Calculations on C₈H₇ClO₂Ru in #2 with HSE06+D3(BJ) yield a calculated VBM–CBM gap of 3.98 eV.
Calculations on orthorhombic tridymite (SiO2) in C2221 (-2% uniaxial strain along [100]) with HSEsol yield a calculated VBM–CBM gap of 7.40 eV. As measured, unstrained SiO2 (amorphous, fused silica) has a band gap of 9.0 eV (298 K).
With rVV10, we obtain for C₆H₂₃N₃NiO₇Se in #2 (in the C₆H₂₃N₃NiO₇S lattice) a largest local spin magnetic moment μ_spin of 1.565 μB.
Calculations on LiZrPdAl in #215 with PBEsol yield a mean density of states in a window of roughly ±0.4 eV centred on E_F of 0.299 states/eV per atom.
With SevenNet-l3i5 (machine-learned potential), we obtain for TmCuGe in #186 a stiffness matrix element C44 of 50.52 GPa, a ν_VRH of 0.307, a v_L (polycrystal) of 4.057 km/s, a polycrystalline shear wave velocity of 2.141 km/s and a Debye temperature from elastic wave velocities of 270.3 K.
With WC, we obtain for antiperovskite Ba₃SnO (under uniaxial strain of +3% in the [001] direction) a volume per atom of 32.2 A^3/atom. Experimentally, unstrained Ba3SnO (Pm-3m) has a volume of 32.34 Å³/atom (diffraction).
Calculations on ZrIrSn in #189 with r²SCAN yield a mean density of states in a window of roughly ±0.2 eV centred on E_F of 0.179 states/eV per atom.
Calculations on Pb₂MgSe₃ in #71 (+1% biaxial strain parallel to (001)) with MACE-MPA-0 (machine-learned potential) yield a volume per atom of 27.5 A^3/atom.
Calculations on C₄F₆ in #166 (+1% biaxial strain parallel to (0001)) with HSE06+D3 (remark: without LO-TO splitting) yield a highest optical phonon frequency at Γ of 2441 cm-1.
Calculations on Zr₈In₄GaSn₃ in #139 with r²SCAN (remark: doubtful) yield a mean density of states in a window of roughly ±0.4 eV centred on E_F of 0.554 states/eV per atom.
With PBEsol, we obtain for ScAg2O4 in I41/a (+2% biaxial strain in the (001) plane) (remark: doubtful: the average over energy may be far from the value at the Fermi level itself, and can even change the other way) a mean density of states in a window of roughly ±0.4 eV centred on E_F of 0.507 states/eV per atom.
Calculations on Hf₄PbC₂Se in #187 with PET-OMat-S (machine-learned potential) (remark: without LO-TO splitting) yield a highest optical phonon frequency at Γ of 580 cm-1.
With PBEsol, we obtain for CaSr₂PdO₅ in #71 (in the BaSr₂PdO₅ lattice) a mean density of states in a window of roughly ±0.2 eV centred on E_F of 0.416 states/eV per atom.
With TASK, we obtain for LuCr₂AlO₆ in #146 (remark: doubtful) a hole conductivity effective mass (directional harmonic mean) of 4.818 mₑ.
Calculations on CH₈N₄O₄S in #2 (at p = 0.5 GPa) with r2SCAN+rVV10 yield a calculated minimum vertical band gap of 5.893 eV.
With HSE06, we obtain for K₂Cd₂STeSe in #8 a calculated VBM–CBM gap of 2.26 eV.